Simulation summary

Calculations on Tl3SrZn2F9 in P-3m1 with HSE06 yield a computed least direct gap of 5.26 eV, a computed band gap with spin-orbit coupling of 4.99 eV and a computed least direct gap with spin-orbit coupling of 5.07 eV. Calculations on Tl2SiF6 in Fm-3m with HSE06 yield a computed least direct gap of 6.12 eV, a computed band gap with spin-orbit coupling of 5.89 eV and a computed least direct gap with spin-orbit coupling of 5.89 eV. With HSE06, we obtain for Rb2ZnSnF6 in Fm-3m a computed least direct gap of 5.11 eV, a computed band gap with spin-orbit coupling of 4.44 eV and a computed least direct gap with spin-orbit coupling of 5.08 eV. Calculations on BaNp2F8 in C2/m with r2SCAN yield a computed least direct gap of 2.06 eV and a computed band gap with spin-orbit coupling of 1.86 eV. Calculations on CsPmSiO4 in P21/m with HSE06 (remark: 4f levels left out) yield a computed least direct gap of 6.25 eV. With HSE06, we obtain for Tl2Fe2Cl7 in Cm a computed least direct gap of 2.88 eV and a computed band gap with spin-orbit coupling of 2.31 eV. With HSE06, we obtain for Ni2FePaO6 in R3 a computed least direct gap of 3.54 eV and a computed band gap with spin-orbit coupling of 3.36 eV. With HSE06, we obtain for BaSrNp2O6 in Cmmm a computed least direct gap of 3.31 eV. With r2SCAN+rVV10, we obtain for K3Tm2YSe6 in C2/m (remark: 4f levels left out) a computed least direct gap of 2.82 eV. With HSE06, we obtain for OsTe2Cl12 in P-1 a computed least direct gap of 1.37 eV. With HSE06, we obtain for InIBr2 in P-1 a computed least direct gap of 3.03 eV, a computed band gap with spin-orbit coupling of 2.77 eV and a computed least direct gap with spin-orbit coupling of 2.92 eV. With HSE06, we obtain for BaV2O6 in C2/m a computed least direct gap of 4.55 eV and a computed band gap with spin-orbit coupling of 4.53 eV. Calculations on K5MnH8 in Cmmm with r2SCAN yield a computed least direct gap of 0.91 eV. Calculations on Ca3NiMnO6 in R-3c with HSE06 yield a computed least direct gap of 4.22 eV. With HSE06, we obtain for CaBi2RuO6 in C2 a computed least direct gap of 1.76 eV. Calculations on Hf2ON2 in P1 with HSE06 yield a computed least direct gap of 3.26 eV, a computed band gap with spin-orbit coupling of 3.14 eV and a computed least direct gap with spin-orbit coupling of 3.26 eV. Calculations on Cs2Cd3Br8 in C2/m with HSE06 yield a computed least direct gap of 4.20 eV and a computed band gap with spin-orbit coupling of 4.10 eV. Calculations on Sr2GdRuO6 in I4/m with HSE06 yield a computed least direct gap of 2.59 eV. Calculations on UO2(H2AsO4)2·H2O in C2/c with HSE06 yield a computed least direct gap of 4.82 eV, a computed band gap with spin-orbit coupling of 4.56 eV and a computed least direct gap with spin-orbit coupling of 4.56 eV. With HSE06, we obtain for Rb2LiYSb2 in Ibam a computed least direct gap of 1.55 eV, a computed band gap with spin-orbit coupling of 1.50 eV and a computed least direct gap with spin-orbit coupling of 1.52 eV. Calculations on C7H8MnO7 in P3221 with HSE06 yield a computed least direct gap of 3.79 eV. With HSE06, we obtain for ScNpTiO6 in P42nm a computed least direct gap of 3.11 eV. Calculations on BaGa2SiSe6 in P1 with GW (G₀W₀@r2SCAN) yield a computed least direct gap of 3.75 eV, a quasiparticle weight at valence top of 0.78, a quasiparticle weight at conduction bottom of 0.80, a computed band gap with spin-orbit coupling of 3.50 eV and a computed least direct gap with spin-orbit coupling of 3.68 eV. As measured, BaGa2SiSe6 (alloy, R3) has a band gap of 2.88 eV. As measured, BaGa2SiSe6 (trigonal, R3) has a band gap of 2.88 eV. With r2SCAN+rVV10, we obtain for HgI2Cl8 in C2/c a computed least direct gap of 2.30 eV and a computed band gap with spin-orbit coupling of 2.21 eV. With HSE06, we obtain for SrCa2Po3 in Immm a computed least direct gap of 2.40 eV, a computed band gap with spin-orbit coupling of 1.25 eV and a computed least direct gap with spin-orbit coupling of 1.57 eV. With HSE06, we obtain for C11H12Cl3NO3 in P-1 a computed least direct gap of 4.88 eV and a computed band gap with spin-orbit coupling of 4.87 eV. With HSE06, we obtain for Li2LaPuO2Se2 in P4mm a computed least direct gap of 2.60 eV. Calculations on MgC20N2F28 in P-1 with HSE06 yield a computed least direct gap of 5.09 eV and a computed band gap with spin-orbit coupling of 5.06 eV. Calculations on AcZnPuO6 in P312 with HSE06 yield a computed least direct gap of 2.88 eV. Calculations on CaLu2O4 in Cmcm with r2SCAN yield a computed least direct gap of 3.69 eV. With HSE06, we obtain for CaCu3O(PO4)3 in P21/m a computed least direct gap of 1.03 eV. Calculations on EuTiSiO5 in C2/c with HSE06 yield a computed least direct gap of 0.70 eV.